[r²SCAN] TcBa2S4 (I4/mmm): volume = 24.5 Å³/atom
[r²SCAN] Ti4CrCu3 (P4/mmm): average DOS within approximately ±0.2 eV of the Fermi level = 0.866 states/eV per atom, spin polarization around the Fermi energy = -10.81 %, highest spin moment of any atom = 1.244 μB
[PBEsol] Cu5Ir (P4/mmm): average DOS within approximately ±0.2 eV of the Fermi level = 0.641 states/eV per atom, isotropic shear modulus μ (Hill approximation) = 66.65 GPa, E_Hill = 179.5 GPa, elastic stiffness coefficient c11 = 280.9 GPa, elastic stiffness coefficient c12 = 150.8 GPa, elastic stiffness coefficient c13 = 173.6 GPa
[r²SCAN] NiTiSrAs2 (C2): average DOS within approximately ±0.4 eV of the Fermi level = 0.582 states/eV per atom, spin polarization around the Fermi energy = 2.54 %, highest spin moment of any atom = 0.374 μB, energy relative to the I-4m2 ordering = 102.2 meV atom⁻¹
[LMBJ] SiGeO4 (I-4), [100]–[001] shear strain: +1.8%: theoretical E_gap = 7.90 eV
[r²SCAN] OsAc2KSe6 (Fm-3m): average DOS within approximately ±0.2 eV of the Fermi level = 0.316 states/eV per atom, spin polarization around the Fermi energy = -70.52 %, highest spin moment of any atom = 1.626 μB
[r²SCAN+D3(BJ)] C30H36Br2N2S4 (P-1): harmonic mean of the directional hole effective masses = 4.167 m₀
[HSE06] zinc-blende SnTe: theoretical direct gap E_g,dir = 1.144 eV, median energy of optical transitions = 3.322 eV; vs lab value: SnTe (rock salt, Fm-3m): band gap = 0.18 eV
[r²SCAN] Sr2Ca2SbBiO (I4mm): CBM effective mass = 0.21 m₀
[MACE-MPA-0 (machine-learned potential)] MnRhCoSi (F-43m): heat of formation = -0.48 eV per atom
[SevenNet-l3i5 (machine-learned potential)] MoCoSi (F-43m) (remark: without LO-TO splitting): ω_max(Γ) = 376 1/cm
[HSE06+D3] SnBr3 (R-3): ρ = 3.420 g/cm3, average nearest-neighbor distance = 2.460 Å, lattice constant a = 7.082 Å, cell length c = 24.04 Å, mean bond length between the Sn site and its 4 nearest neighbours = 2.549 Å